Computed values

WAlB (tungsten aluminum boride) (Cmcm) / DFT (r2SCAN) / density 10.63 g/cc / mean nearest-neighbour distance 2.163 angstrom / a 3.203 angstrom / b-axis length 13.92 angstrom / c lattice constant 3.106 angstrom / ⟨d⟩ from the W site to its 6 NNs 2.362 angstrom [observed: a = 3.202, b = 13.906, c = 3.102 Å (single crystal, 293 K, single-crystal diffraction, on the paper's own axes)]
Na2ScSbTe4 (P2/m) / DFT (r2SCAN) / density 4.927 g/cc / mean nearest-neighbour distance 3.047 angstrom / a 7.547 angstrom / b-axis length 4.319 angstrom / c lattice constant 7.876 angstrom / β angle of the conventional unit cell 108.3 °
LiIBr2 (P63/mmc) / DFT (r2SCAN) / density 3.866 g/cc / mean nearest-neighbour distance 2.742 angstrom / a 4.225 angstrom / c lattice constant 16.32 angstrom / ⟨d⟩ from the Li site to its 6 NNs 2.790 angstrom
Co2NiRu5 (I4/mmm) / DFT (r2SCAN) / density 11.30 g/cc / mean nearest-neighbour distance 2.557 angstrom / a 3.714 angstrom / c lattice constant 14.52 angstrom / average distance from Ni to its 12 nearest neighbors 2.631 angstrom / average distance from Ru to its 12 nearest neighbors 2.612 angstrom
Li5CuO2Te (P4/mmm) / DFT (r2SCAN) / density 3.291 g/cc / mean nearest-neighbour distance 2.059 angstrom / a 4.034 angstrom / c lattice constant 7.996 angstrom / ⟨d⟩ from the Li site to its 2 NNs 2.065 angstrom
Li6Ag2B (Fm-3m) / DFT (r2SCAN) / density 3.145 g/cc / mean nearest-neighbour distance 2.310 angstrom / a 8.274 angstrom / d_avg (Li site to first-shell neighbours) 2.134 angstrom
AgSc2In (P4/mmm) / DFT (r2SCAN) / density 6.080 g/cc / mean nearest-neighbour distance 3.027 angstrom / a 4.930 angstrom / c lattice constant 3.514 angstrom / ⟨d⟩ from the Ag site to its 12 NNs 3.180 angstrom
Rb4TeSeS4 (Cm) / hybrid DFT (HSE06) / density 3.413 g/cc / mean nearest-neighbour distance 2.748 angstrom / a 10.75 angstrom / b-axis length 7.714 angstrom / c lattice constant 7.943 angstrom / β angle of the conventional unit cell 91.03 °